Simulation summary

Sc₂AlHg (space group Fm3̄m), with the lattice vectors of Sc₂AlIn by DFT-r2SCAN (remark: without LO-TO splitting) → ω_max(Γ) 256 cm-1
K₃H₂F (space group P3̄m1) by vdW-DF-cx → elastic stiffness c33 33.30 GPa, elastic stiffness c44 15.10 GPa, ν (Hill average) 0.206, aggregate compressional wave velocity VP 4.491 km s⁻¹, transverse acoustic velocity vT in polycrystalline form 2.732 km s⁻¹, elastic Debye temperature θD 324.2 K
TiTa₂Ir (space group P4₂/mmc) by DFT-HSE06 → theoretical band gap 0.0 eV
Au₃VTe₄ (space group P4̄3m) by HISS → elastic stiffness c44 14.45 GPa, ν (Hill average) 0.285, aggregate compressional wave velocity VP 2.522 km s⁻¹, transverse acoustic velocity vT in polycrystalline form 1.383 km s⁻¹, elastic Debye temperature θD 145.8 K
Cu₂HgIn₂S₅ (space group Cm) by DFT-PBEsol → enthalpy of formation -0.4 eV per atom
MgAu₄Sn (space group F4̄3m) by DFT-r2SCAN → density of electronic states g(E) within roughly 0.4 eV on either side of the Fermi level 0.330 states/eV per atom, highest zone-center phonon frequency of the computed cell 217.0 cm-1
ordered Y₂NBr₂.₅Cl₀.₅ (space group Cm) by DFT-PBEsol → enthalpy of formation -2.1 eV per atom
Li₂AgSn (space group F4̄3m) by vdW-DF2 → frequency of the lowest Γ-point optical mode (negative values denote imaginary frequencies) 98.99 cm-1
Ta₅W₃N₈ (space group C2/m) by DFT-r2SCAN → average volume per atom 10 A^3/atom
Hf3Te (space group Pm-3m) by MS0 → theoretical band gap 0.0 eV
Pb₄CGe₃ (space group P4̄m2) by MACE-MPA-0 (machine-learned potential) (remark: without LO-TO splitting) → ω_max(Γ) 340 cm-1
RbHgF (space group P4/nmm) by PBEsol+D3 (remark: doubtful: it relaxed to a cell whose proportions differ from the given one's by over 8%) → enthalpy of formation -1.8 eV per atom
GaAl₅P₅As (space group Cm), -1% biaxial strain parallel to (001) by SCAN+rVV10 → average volume per atom 20 A^3/atom
Na₂LiSb (space group P6₃/mmc) by DFT-PBEsol → average electron effective mass 0.11 m0
SrAg₂Al₃ (space group P6/mmm), with the lattice vectors of SrPd₂Al₃ by DFT-r2SCAN → density of electronic states g(E) within roughly 0.2 eV on either side of the Fermi level 0.270 states/eV per atom
Ti2TaC3 (space group Immm) by DFT-HSE06 → enthalpy of formation -1.0 eV per atom
zinc orthosilicate-III by DFT-PBEsol → average volume per atom 12 A^3/atom [experimental value: Zn2SiO4 (R-3): volume = 12.42 Å³/atom (diffraction)]
CsAg₂Cl₃ (space group Immm) by DFT-r2SCAN → frequency of the lowest Γ-point optical mode (negative values denote imaginary frequencies) 32.40 cm-1
Ge2SSe2Te (space group P3m1) by SCAN+rVV10 → average volume per atom 23 A^3/atom
CoNi2Pd (space group R-3m) by DFT-r2SCAN (remark: without LO-TO splitting) → ω_max(Γ) 290 cm-1
CaZrGeO₅ (space group C2/c), -1.6% biaxial strain parallel to (001) by DD-RSH-CAM → theoretical band gap 7.6 eV
K2TeI6 (space group Fm-3m) by r²SCAN+D3(BJ)-ATM (remark: without LO-TO splitting) → ω_max(Γ) 164 cm-1
H₂HgNCl (space group Pmma), ε_[010] = -0.5%, uniaxial by DD-r²SCANH → theoretical band gap 5.0 eV
CsAgHfF₆ (space group P312) by DFT-PBEsol → frequency of the lowest Γ-point optical mode (negative values denote imaginary frequencies) 28.51 cm-1